Q: What does r2SCAN+D3(BJ) give for CuPN2 (space group I-42d) (-0.8% biaxial strain in the (110) plane)?
A: The theoretical minimum direct band gap is 2.364 eV.

Q: What does DFT (PBEsol) give for cubic Co3Al (space group Fm-3m)?
A: The lowest zone-centre optic mode frequency (negative when imaginary) is 241.0 cm^-1.

Task: estimate the HSE06 hybrid DFT result for rhombohedral ZnPbF6 (space group R-3) (remark: doubtful: it includes the strain energy of another functional's geometry).
Answer: heat of formation -2.16 eV per atom

Task: estimate the DFT (PBEsol) result for PtLiAgSb (space group F-43m).
Answer: V/N 16.7 A^3/atom

Task: estimate the DFT (PBEsol) result for tetragonal MnRuZn4 (space group P4/mmm).
Answer: lowest zone-centre optic mode frequency (negative when imaginary) 94.04 cm^-1

Task: estimate the r2SCAN meta-GGA result for tetragonal cadmium silicon phosphide (CdSiP2) (space group I-42d) (under biaxial strain of -1% in the (001) plane) (remark: without LO-TO splitting).
Answer: highest optical phonon frequency at Γ 483 cm^-1

Task: estimate the PET-OMat-S (machine-learned potential) result for cubic Ir7Rh (space group Fm-3m).
Answer: polycrystalline longitudinal sound velocity 5.346 km/s, isotropic aggregate V_S 3.127 km/s and θ_D^el 423.9 K

Task: estimate the DFT (PBEsol) result for Ba3Al2MoO9 (space group P-3m1) (at 6 GPa).
Answer: lowest zone-centre optic mode frequency (negative when imaginary) 123.3 cm^-1

Task: estimate the DFT (PBEsol) result for cubic trichromium silicide (Cr3Si) (space group Pm-3n) (under biaxial strain of -2% in the (111) plane).
Answer: V/N 10.8 A^3/atom
Experimentally, unstrained Cr3Si (Pm-3n) has a volume of 11.81 Å³/atom (diffraction).

Task: estimate the r2SCAN meta-GGA result for monoclinic AgAlSeS (space group Cc).
Answer: static dielectric constant 8.1

Task: estimate the DFT (PBEsol) result for orthorhombic Sc2InN3 (space group Immm) (under biaxial strain of +1.6% in the (010) plane).
Answer: E_strain 6.349 meV atom⁻¹ and average in-plane stress (tensile positive) 5.441 GPa

Task: estimate the MS-B86bl result for trigonal CsSnGaCl6 (space group P312).
Answer: electron band mass 1.92 mₑ

Task: estimate the RPA@r2SCAN result for tetragonal Mg2InGa (space group P4/mmm).
Answer: heat of formation -0.10 eV per atom

Task: estimate the DFT-LDA result for tetragonal SbAlPAs (space group P-4m2) (remark: without LO-TO splitting).
Answer: highest optical phonon frequency at Γ 398 cm^-1

Task: estimate the DFT (PBEsol) result for tetragonal RbNaCdTe2 (space group I-4m2) (remark: doubtful).
Answer: average high-frequency dielectric constant 6.408, lattice thermal conductivity at 300 K, averaged over x, y and z 0.618 W/m·K, κ_L perpendicular to c at 300 K 0.723 W/m·K, c-axis component of the lattice thermal conductivity tensor at 300 K 0.407 W/m·K, isotropic average of the lattice thermal conductivity tensor at 300 K in the absence of isotopic disorder 0.620 W/m·K and long-wavelength refractive index n_∞ averaged over polarisation directions 2.531

Task: estimate the HSE06 hybrid DFT result for rhombohedral Ba2InBiO6 (space group R-3).
Answer: V/N 15.0 A^3/atom